## TiCuBi in P63/mmc
DFT (PBE) results
electronic density of states near the Fermi level (within about 0.2 eV): 0.868 states/eV per atom
near-E_F spin polarization: 15.80 %
largest single-site spin moment (m_max): 0.742 Bohr magnetons

## cadmium aluminum oxide (CdAl₂O₄) in Fd-3m, using the ZnAl₂O₄ cell parameters
CHGNet 0.3.0 (machine-learned potential) results
bulk modulus B_0: 268 GPa

## HfSi₃C₄ in P-4m2
GFN1-xTB (tight binding) results
remark: doubtful: the cell is unstable against strain in DFT
bulk modulus B_0: 167 GPa

## zinc-blende gallium(III) nitride in F-43m
DFT (PBEsol) results
mean atomic volume: 11 Å³ per atom
observed: GaN (P63mc): volume 11.52 Å³/atom (diffraction)

## osmium (Os) in P6₃/mmc, pressure: 7.5 GPa
r2SCAN meta-GGA results
electronic density of states near the Fermi level (within about 0.2 eV): 0.551 states/eV per atom
average v_F: 8.436 10⁵ m/s

## germanium oxide (GeO₂) in P4₁2₁2, pressure: 4 GPa
HSE06 hybrid DFT results
calculated electronic band gap: 5.3 eV
observed: GeO2 (rutile, P42/mnm) at ambient pressure: band gap 4.68 eV

## Bi₂S₂ICl in Pmn2₁
HSE06@PBE results
calculated electronic band gap: 2.6 eV

## ScSn₂NbO₆ in P4/mmm
DFT (PBE) results
remark: doubtful
hole effective mass m_h* harmonically averaged over directions: 0.400 mₑ

## half-Heusler YNiBi in F-43m, (001) in-plane biaxial strain of -1.5%
DFT (PBE) results
calculated electronic band gap: 0.2 eV

## Ba₃Sn₂TiO₉ in P4/mmm
DFT (PBEsol) results
formation energy per atom: -2.6 eV per atom

## Cd4SSeTe2 in Pm, at 4 GPa
DFT-LDA results
remark: doubtful: the gap is so narrow that the bands may be crossed or inverted
calculated electronic band gap: 0.1 eV

## Cd3ZnS4 in P-43m
DFT (PBE) results
mean atomic volume: 25 Å³ per atom

## InGaP2 in P3m1, at 6 GPa
SevenNet-l3i5 (machine-learned potential) results
mean atomic volume: 22 Å³ per atom

## Ba₂LaNbO₆ in C2/m
r2SCAN meta-GGA results
calculated electronic band gap: 3.5 eV

## IrMoO5 in Amm2, +0.8% biaxial strain in the (001) plane
DFT (PBEsol) results
electronic density of states near the Fermi level (within about 0.2 eV): 0.279 states/eV per atom
average in-plane normal stress (+ tensile, − compressive): 4.412 GPa

## PbZnSSe in Pmm2
MS2 results
calculated direct band gap: 0.605 eV

## Ti₂NbAlC₂ in P3m1, pressure: 12 GPa
DFT (PBEsol) results
electronic density of states near the Fermi level (within about 0.4 eV): 0.313 states/eV per atom

## A-type yttrium(III) oxide
DFT (PBE) results
mean atomic volume: 14 Å³ per atom
observed: Y2O3 (Ia-3): volume 14.81 Å³/atom (diffraction)

## Ba₂HgAl₂O₆ in R-3m
MACE-MPA-0 (machine-learned potential) results
mean atomic volume: 17 Å³ per atom

## PdFe in Pm-3m
DFT (PBEsol) results
remark: not the ground state
mean atomic volume: 13 Å³ per atom

## Sn2Ge3Si3 in P3m1, at 4 GPa
GFN1-xTB (tight binding) results
mean atomic volume: 24 Å³ per atom

## tetragonal Ruddlesden-Popper Sr₃Hf₂O₇, pressure: 1.5 GPa
DFT (PBEsol) results
calculated electronic band gap: 3.6 eV

## FeCoPt in I4mm
PET-OMat-S (machine-learned potential) results
elastic tensor component C44: 82.20 GPa
Poisson's ratio (Hill): 0.398
longitudinal acoustic velocity (polycrystalline average): 4.216 km/s
S-wave velocity of the polycrystalline material: 1.735 km/s
Debye temperature from elastic wave velocities: 248.8 K

## zinc(II) oxide (ZnO), nanosheet
RPBE results
highest Γ-point phonon frequency of the simulation cell: 549.4 cm^-1

## GeTi3O8 in P312, -4.5% uniaxial strain along [0001], other dimensions held
rigid-ion Morse (force field) results
remark: doubtful
strain energy: 20.96 meV/atom
uniaxial stress (tension positive): -6.486 GPa

## HgCdSeTe in Pmm2
r²SCAN+SOC results
remark: doubtful: it includes the strain energy of another functional's geometry
formation energy per atom: -0.4 eV per atom

## silver bismuthate (AgBiO₃) in R-3, +3.6% uniaxial deformation along [0001]
DFT (PBEsol) results
electronic density of states near the Fermi level (within about 0.2 eV): 0.730 states/eV per atom
strain energy: 2.783 meV/atom
uniaxial stress (tension positive): 1.803 GPa

## Sn₂Ge₅Si in R3m
rVV10 results
remark: doubtful: it includes the strain energy of another functional's geometry
formation energy per atom: 0.1 eV per atom

## thallium bismuth ditelluride (TlBiTe₂) in R-3m
revPBE results
calculated electronic band gap: 0.5 eV

## NaSbSeTe in P3m1
PET-OMat-S (machine-learned potential) results
remark: doubtful: it relaxed to a cell whose proportions differ from the given one's by over 8%
elastic tensor component C11: 29.98 GPa
elastic tensor component C12: 35.50 GPa
elastic tensor component C13: 13.10 GPa
elastic tensor component C33: 16.88 GPa
elastic tensor component C44: 5.07 GPa

## MgCdTe2 in P3m1, at 2 GPa
GLLB-SC results
hole effective mass m_h* harmonically averaged over directions: 0.383 mₑ

## beta-mercuric sulfide in F-43m, using the CdS cell parameters
HSE06 hybrid DFT results
calculated direct band gap: 0.491 eV
observed: HgS (F-43m): optical gap 0.54 eV (film, absorption edge from transmission and reflection)